formula; space group; case; functional; remark; result; measured
As2Ca3P; P-62m, no. 189; scandium dopant on a calcium site (site 2 of 2), 1 in 18; PET-OMAD-S (machine-learned potential); -; substitution energy E_sub -0.24 eV; -
Zr3Nb3C2N4; P4mm; -; mBEEF; -; DOS within ~0.4 eV of EF 0.348 states/eV per atom; -
AgF6V; C2/m, no. 12; (100)-oriented surface, 7.8 Å film; DFT (PBEsol); -; "nearest-neighbor distance averaged over all atoms 1.851 Å; extent of the slab's atomic coordinates along the surface normal 7.619 Å; smallest interatomic separation 1.736 Å"; -
Ba4NiPt7P12; P-1; -; DFT (PBEsol); -; average bond length from Ni to its 4 closest atoms 2.210 Å; -
Pt4Ni2GeSi2; Pm; As substituting for Si (site 2 of 2), 1 in 8; r2SCAN meta-GGA; -; substitution energy E_sub 1.63 eV; -
AlCoCu4Ru2; R3m, no. 160; -; AM05; -; "DOS within ~0.4 eV of EF 0.818 states/eV per atom; spin polarization P close to the Fermi level -16.97 %; highest spin moment of any atom 1.597 Bohr magnetons"; -
Cu2S4Tl2Zr; C2/m, no. 12; neutral antisite sulfur on the copper sublattice, 27-atom cell; HISS; -; computed E_gap (HOMO-LUMO) 0.000 eV; -
As5In8N3; I-4m2, no. 119; silicon dopant on an arsenic site (site 1 of 2), 1 in 10; PET-OMAD-S (machine-learned potential); -; substitution energy E_sub 1.30 eV; -
Al3Ge2La3Rh; P-62m, no. 189; (10-10)-oriented surface, 12.5 Å film; r2SCAN meta-GGA; -; E_vac − EF 2.56 eV; -
CsTlTeSe2; C2/m; (010) surface, 5.4 Å film; DFT (PBEsol); -; ionization potential 3.75 eV; -
HfNbSeTe3; Pm, no. 6; neutral antisite niobium on the tellurium sublattice (site 2 of 3), 24-atom cell; r²SCAN+D3(BJ); -; DOS within ~0.4 eV of EF 0.431 states/eV per atom; -
IrTiZn2; F-43m, no. 216; (110)-oriented surface, 10.8 Å film; r2SCAN meta-GGA; doubtful: the cell's symmetry or starting geometry may have kept it from a lower structure; γ_surf 1.70 J/m2; -
SrMg2Pt; Cmcm; (001) surface, 4.1 Å film; r2SCAN meta-GGA; -; γ_surf 0.77 J/m2; -
monoclinic indium vanadate; C2/m, no. 12; gold dopant on an indium site (site 1 of 2), 1 in 4; WC; -; "total magnetic moment per cell 2 Bohr magnetons; highest spin moment of any atom 0.826 Bohr magnetons"; -
Al3Hf3NiPt2; P-62m, no. 189; (10-10)-oriented surface, 18.3 Å film; MACE-MPA-0 (machine-learned potential); -; γ_surf 1.88 J/m2; -
Au5Hf3; P4/mmm, no. 123; -; r²SCAN-L; -; DOS within ~0.4 eV of EF 0.528 states/eV per atom; -
orthorhombic CuO2Sr; -; palladium dopant on a copper site, 1 in 8; r2SCAN meta-GGA; -; substitution energy E_sub 0.49 eV; -
Ga2In2SSe3; Pm, no. 6; nanosheet, 1 layer; mTASK; doubtful; EA 3.37 eV; -
Ag4LaSn; F-43m, no. 216; neutral lanthanum vacancy, 24-atom cell, from the pure elements; r2SCAN meta-GGA; -; formation energy 1.62 eV; -
AgInTe3Zr; P2_1/m, no. 11; (010)-oriented surface, 6.1 Å film; HSE06 hybrid DFT; -; E_vac − EF 4.99 eV; -
InGaS3; Cc; -; r2SCAN meta-GGA; -; computed Eg 1.82 eV; InGaS3 (P61): band gap 2.73 eV (imaging spectroscopic ellipsometry)
AlO4W; Cmmm, no. 65; (100)-oriented surface, 9.5 Å film; r2SCAN meta-GGA; -; E_vac − EF 7.29 eV; -
In6NPSb4; Pmm2, no. 25; -; DFT (PBEsol); -; DOS within ~0.4 eV of EF 0.132 states/eV per atom; -
As2In3P; Pm, no. 6; tellurium dopant on a phosphorus site (site 1 of 2), 1 in 4; HSE06 hybrid DFT; doubtful: it includes the strain energy of another functional's geometry; substitution energy E_sub 0.69 eV; -